When WCl6 (R-3) at ambient pressure is measured, the volume is 25.50 Å³/atom (diffraction).
Q: What does r2SCAN+D3(BJ) give for alpha-WCl6 (2 GPa)?
A: The average volume per atom is 23.0 A^3/atom.

In the lab, unstrained TiSi2 (Fddd) shows a volume of 14.14 Å³/atom (diffraction).
Task: estimate the GGA-PBEsol result for C54 TiSi2 in Fddd, No. 70 ([100] axis strained uniaxially by +2.4%).
Answer: average volume per atom 14.0 A^3/atom

Task: estimate the PET-MAD-S 1.6 (machine-learned potential) result for Ag5BiF8 in C2/m.
Answer: average volume per atom 16.2 A^3/atom

Task: estimate the MS-PBEl result for cubic nickel zinc carbide (Ni6Zn2C) in Fm-3m, No. 225.
Answer: average volume per atom 10.5 A^3/atom

Task: estimate the BEEF-vdW result for Ge2Bi2S5 in P-3m1.
Answer: average volume per atom 25.1 A^3/atom

Task: estimate the HSE06 result for trigonal Ta2CO in P3m1, No. 156.
Answer: average volume per atom 13.5 A^3/atom

Measurements on Au3In (Pmmn) at ambient pressure find a volume of 17.98 Å³/atom (diffraction).
Q: What does rMS-RPBEl give for epsilon-Au3In (6 GPa)?
A: The average volume per atom is 17.4 A^3/atom.

Q: What does HSE06 give for trigonal cadmium mercury zinc telluride (Cd3HgZn2Te6) in P3m1, No. 156?
A: The average volume per atom is 33.2 A^3/atom.

Q: What does HSE06 give for Ag2CuAuSb2 in P-4m2?
A: The average volume per atom is 20.2 A^3/atom.

Task: estimate the GGA-PBEsol result for Ga2AlN2As in Imm2.
Answer: average volume per atom 14.2 A^3/atom

Q: What does GGA-PBEsol give for rhombohedral radium barium selenide (RaBaSe2) in R-3m, No. 166?
A: The average volume per atom is 36.7 A^3/atom.

Task: estimate the PET-OMat-S (machine-learned potential) result for rhombohedral ordered In0.125Ga0.5Al0.375P in R3m, No. 160.
Answer: average volume per atom 21.5 A^3/atom

Task: estimate the GGA-PBEsol result for monoclinic Au2Ga2GeO6 in C2/m, No. 12 (9 GPa).
Answer: average volume per atom 11.9 A^3/atom

Q: What does LDA give for tetragonal zinc scandium indium nitride (ZnSc2InN) in P4/mmm, No. 123?
A: The average volume per atom is 15.8 A^3/atom.

Task: estimate the GGA-PBEsol result for orthorhombic barium cobalt oxide (Ba2CoO3) in Immm, No. 71.
Answer: average volume per atom 16.1 A^3/atom

Task: estimate the PET-OMAD-S (machine-learned potential) result for tetragonal Cs2IF in P4/mmm, No. 123.
Answer: average volume per atom 45.5 A^3/atom